Simulation summary

Crystal; Space group; System; experimental value; Theory; Remark; Result
Sr₃BaH₆Br₂; Cm, No. 8; -; -; PBEsol; -; static dielectric constant 11.3
α-SnS; -; at 2 GPa; -; PBEsol; without LO-TO splitting; highest zone-center phonon frequency 278 cm⁻¹
NbW₂; Cmmm, No. 65; -; -; PBEsol; -; resistivity at 300 K 3.9 μΩ cm
Pb₄MgTe₄Se; C2/m, No. 12; -; -; LDA; -; mean electron effective mass 0.16 electron masses
AgNCO; P2₁/m, No. 11; -; -; HSE06+D3; -; computed smallest direct gap 4.651 eV
Mg3BN3; P63/mmc; +1.5% biaxial strain in the (0001) plane; -; PET-MAD-S 1.6 (machine-learned potential); without LO-TO splitting; highest zone-center phonon frequency 1782 cm⁻¹
Ba2N2H; C2/c; -2% biaxial strain in the (001) plane; -; r²SCAN; without LO-TO splitting; highest zone-center phonon frequency 1315 cm⁻¹
hcp Ag; -; -; -; HSE06; -; "density of states within about 0.2 eV of the Fermi level 0.252 states/eV per atom; mean Fermi velocity 14.53 10⁵ m/s"
Y₃AsS₂; P3̄m1, No. 164; on the lattice of Sc3AsS2; -; PBEsol; -; resistivity times mean free path, ρλ (along c) 17.48 10⁻¹⁶ Ω m²
HfCoGe2; P4/nmm; +3% biaxial strain in the (110) plane; -; HSE06; -; lowest optical phonon at the zone centre (negative if imaginary) 84.53 cm⁻¹
TiZr₃P₂S₄; Pm, No. 6; -; -; r²SCAN+D3(BJ); -; formation energy -1.65 eV per atom
ScGe₂SbTe₅; Cm, No. 8; -; -; PBEsol; without LO-TO splitting; highest zone-center phonon frequency 207 cm⁻¹
Nb₂WCN₂; Amm2, No. 38; -; -; HSE06; -; density of states within about 0.2 eV of the Fermi level 0.044 states/eV per atom
Li₂CN₂; I4/mmm, No. 139; -; -; AM05; -; formation energy -0.67 eV per atom
Zr₂Mg₃; R3̄m, No. 166; -; -; r²SCAN; -; "lattice constant a 3.227 Å; lattice constant c 38.82 Å; density 3.635 g/cm³; mean distance to the nearest neighbour 3.146 Å; shortest distance from Mg to its first shell of neighbours 3.190 Å; longest distance from Mg to its first shell of neighbours 3.242 Å"
PtAg3; P63/mmc; -; -; LDA; -; computed band gap 0.00 eV
BeCu2BrCl3; Cm; -; -; BEEF-vdW; -; volume 22.5 Å³ per atom
Sn₃Pb₃Se₂Te₄; C2/m, No. 12; -1.5% biaxial strain in the (010) plane; -; r²SCAN; -; "longest distance from Se to its first shell of neighbours 3.195 Å; strain normal to the (010) plane 0.934 %"
ZnGa₂GeN₄; I4̄, No. 82; -; ZnGa2GeN4 (alloy, P63mc): band gap = 3.02 eV; HSE06; -; computed band gap 2.87 eV
CdNaP; P6₃/mmc, No. 194; -; -; r²SCAN+rVV10+SOC; -; mean electron effective mass 0.08 electron masses
B₃N₂P; Imm2, No. 44; -1.5% biaxial strain in the (100) plane, other dimensions held; -; SCAN+rVV10; -; "energy relative to the unstrained cell 9.104 meV/atom; mean in-plane stress, positive in tension -12.61 GPa"
BaPtSeO6; P312; -; -; r²SCAN; without LO-TO splitting; highest zone-center phonon frequency 700 cm⁻¹
In₆NP₄As; R3, No. 146; +2% biaxial strain in the (0001) plane; -; r²SCAN; -; "energy relative to the unstrained cell 8.780 meV/atom; mean in-plane stress, positive in tension 2.804 GPa"
B2Al3As5; I-4m2; -; -; LDA; -; volume 18.4 Å³ per atom